DFT results

crystal, space group, case, expt., theory, remark, result
HfSiO4, I41/amd, -2% uniaxial strain along [110], unstrained HfSiO4 (I41/amd): volume = 10.73 Å³/atom (diffraction), r²SCAN, -, volume 11 A^3/atom
tetragonal Mg2BC2, "I4/mmm, #139", -, -, optB86b-vdW, -, electronic DOS in a window of about ±0.2 eV centered on the Fermi energy 0.195 states/eV per atom
orthorhombic Sc2InN3, "Immm, #71", "+1.6% biaxial strain parallel to (010), zero out-of-plane strain", -, r²SCAN, -, nearest-neighbor distance averaged over all atoms 2.265 Å; shortest N nearest-neighbour distance 2.255 Å; distance from nitrogen to the furthest atom in its first coordination sphere 2.377 Å
trigonal Se, -, P = 4 GPa, "Se (P3121) at ambient pressure: thermal conductivity = 2 W/(m K) (298 K); Se (gray (trigonal), P3121) at ambient pressure: thermal conductivity = 1.31 W/(m K) (in the basal plane, 298 K), thermal conductivity = 4.52 W/(m K) (along c, 298 K)", PET-MAD-S 1.6+D3(BJ) (machine-learned potential), -, mean κ_lat (T = 300 K) 4.575 W/(m·K); in-plane (⊥ c) lattice thermal conductivity at 300 K 2.979 W/(m·K); lattice thermal conductivity in the c direction at 300 K 7.767 W/(m·K); directionally averaged lattice thermal conductivity at 300 K without isotope scattering 4.675 W/(m·K)
cubic Rb3OI, "Pm-3m, #221", -, -, revTPSS, -, directional harmonic mean hole mass ⟨1/mh*⟩⁻¹ 1.121 mₑ
Al4NiZn3, P4/mmm, -, -, HSE, -, calculated E_gap 0.0 eV
magnetite (Fe3O4), -, P = 20 GPa, -, r2SCAN+rVV10, -, electronic DOS in a window of about ±0.4 eV centered on the Fermi energy 0.409 states/eV per atom; spin polarization P close to the Fermi level -96.48 %
orthorhombic Pb5Si3, "Amm2, #38", -, -, r²SCAN, -, volume 32 A^3/atom
orthorhombic Y2ScInN4, "Cmmm, #65", -, -, r²SCAN, -, lowest zone-centre optic mode frequency (negative when imaginary) 96.61 cm-1
rhombohedral In3Ga2B2P7, "R3m, #160", -, -, r2SCAN+SOC, -, volume 20 A^3/atom
trigonal Pb3Hg5S6Se2, "P3m1, #156", keeping the Cd3Hg5S6Se2 lattice, -, HSE, doubtful, calculated E_gap 0.3 eV
orthorhombic MgSc2Ti, "Cmmm, #65", -, -, r2SCAN+D3(BJ), -, volume 22 A^3/atom